{"formula": "trigonal Sr3ZrTi2O9", "sg": "P-3m1", "xc": "mBJ", "computed minimum vertical band gap [eV]": 3.441}
{"formula": "Sb2SeTe2", "case": "2D sheet", "xc": "PBE+D3", "computed minimum vertical band gap [eV]": 0.888}
{"formula": "Pb2ZrTiO6", "sg": "R3m", "xc": "hybrid DFT (HSE06)", "computed minimum vertical band gap [eV]": 4.253}
{"formula": "orthorhombic Bi2Te3", "sg": "Pnma", "xc": "PBE+D3(BJ)", "computed minimum vertical band gap [eV]": 0.369, "experiment": "Bi2Te3 (R-3m): smallest direct gap 0.18 eV"}
{"formula": "cubic Ga4N3P", "sg": "P-43m", "case": "with the lattice vectors of Al4N3P", "xc": "PBE0", "computed minimum vertical band gap [eV]": 1.492}
{"formula": "tetragonal LaCuOSe", "sg": "P4/nmm", "case": "with the lattice vectors of LaCuOTe", "xc": "GW (G₀W₀@PBE)", "computed minimum vertical band gap [eV]": 1.533, "experiment": "unstrained LaCuOSe (P4/nmm): band gap 2.8 eV (powder, diffuse reflectance absorption edge)"}
{"formula": "cubic SrF2", "sg": "Fm-3m", "case": "under 4 GPa", "xc": "GW (G₀W₀@PBE)", "computed minimum vertical band gap [eV]": 10.35}
{"formula": "HT-clinoenstatite MgSiO3", "xc": "HSE06@PBE", "computed minimum vertical band gap [eV]": 6.446, "experiment": "MgSiO3 (enstatite, Pbca): band gap 8.8 eV (300 K, normal-incidence specular reflectance)"}